DFT results

## B1 LiH, -1% [111] uniaxial strain
PET-MAD-S 1.6+D3(BJ) (machine-learned potential) results
volume: 7.6 A^3/atom
experiment: unstrained LiH (Fm-3m): volume 8.16 Å³/atom (diffraction)

## ZrWMo4N6 (P3m1), +1.2% [1-100] uniaxial strain
DFT (PBEsol) results
volume: 10.2 A^3/atom

## Pb2BiTaO6 (Amm2)
DFT (PBE) results
volume: 17.9 A^3/atom

## ilmenite-type SnMnO3 (R-3)
PET-OMat-S (machine-learned potential) results
volume: 12.6 A^3/atom
experiment: volume 12.02 Å³/atom (diffraction)

## ScGaO3 (R3c)
DFT (PBE) results
volume: 10.9 A^3/atom

## CdSnO3 (Cm)
DFT (PBEsol) results
volume: 12.5 A^3/atom

## 1T-HfSe2 (P-3m1)
rev-vdW-DF2 results
volume: 24.9 A^3/atom

## SnGe3S4 (Pm), +1% [100] uniaxial strain
PET-OMAD-S (machine-learned potential) results
volume: 20.9 A^3/atom

## wurtzite SiGe
DFT-LDA results
volume: 20.6 A^3/atom

## PtSn4-type IrSn4
MACE-MPA-0 (machine-learned potential) results
volume: 23.6 A^3/atom
experiment: IrSn4 (I41/acd): volume 22.66 Å³/atom (diffraction)

## AuCu3-type LaPb3
AM05 results
volume: 29.8 A^3/atom
experiment: volume 30.16 Å³/atom (diffraction)

## hcp Y, (0001) in-plane biaxial strain of +1.2%
PET-OMat-S (machine-learned potential) results
volume: 33.4 A^3/atom
experiment: unstrained Y (P63/mmc): volume 33.79 Å³/atom (diffraction)

## In2ClBr (Amm2)
DFT (PBE) results
volume: 32.3 A^3/atom

## ZrPtSe4 (P2/c), (100) in-plane biaxial strain of -1%
PBE+D3(BJ) results
volume: 22.3 A^3/atom

## Cs2ZrBr3I3 (R3m)
SevenNet-l3i5 (machine-learned potential) results
volume: 43.9 A^3/atom

## Nb5Al2C3 (R-3m)
PET-OMAD-S (machine-learned potential) results
volume: 13.7 A^3/atom

## GaAlSb2 (P-4m2)
WC results
volume: 28.8 A^3/atom

## AlCu (P4/mmm)
PET-OMat-S (machine-learned potential) results
remark: doubtful: it relaxed to a cell whose proportions differ from the given one's by over 8%
volume: 13.3 A^3/atom
experiment: AlCu (C2/m): volume 14.03 Å³/atom (diffraction)

## Fe2Pt3Co3 (P4mm), (001) in-plane biaxial strain of +2.4%
EAM (force field) results
volume: 12.3 A^3/atom

## TaNbW2 (Pm)
DFT (PBEsol) results
volume: 16.5 A^3/atom

## SnHfSi2O8 (Pm), Pm chemical order, 22% hetero-pairs
DFT (PBEsol) results
volume: 10.0 A^3/atom

## Re3MoTe8 (P-6m2)
rev-vdW-DF2 results
volume: 25.7 A^3/atom

## AlGa3P3As (Cm)
optB88-vdW results
volume: 22.0 A^3/atom

## Zr5Bi3Sb (P63/mcm)
DFT (PBE) results
volume: 23.6 A^3/atom

## hcp Cd (P63/mmc)
DFT (PBEsol) results
volume: 21.2 A^3/atom
experiment: volume 21.59 Å³/atom (diffraction)

## BaMn2O3 (Cmmm)
DFT (PBE) results
volume: 16.0 A^3/atom
experiment: BaMn2O3 (Immm): volume 14.23 Å³/atom (diffraction)

## W5Mo2 (Fmmm)
EAM (force field) results
volume: 15.8 A^3/atom

## hexagonal La2O3 (P-3m1)
LAK results
volume: 17.0 A^3/atom
experiment: La2O3 (Ia-3): volume 18.62 Å³/atom (diffraction)

## V2C (P-3m1)
MACE-MPA-0 (machine-learned potential) results
volume: 10.9 A^3/atom
experiment: V2C (Pbcn): volume 10.99 Å³/atom (diffraction)

## stannite Cu2CdSnSe4 (I-42m), (001) in-plane biaxial strain of -0.5%
DFT-LDA results
volume: 23.4 A^3/atom
experiment: unstrained Cu2CdSnSe4 (I-42m): volume 24.26 Å³/atom (diffraction)

## MgFBr (P63/mmc), +2.4% [1-100] uniaxial strain
LAK results
volume: 22.9 A^3/atom

## Sr2AsNbTe6 (P-3m1)
DFT (PBEsol) results
volume: 30.6 A^3/atom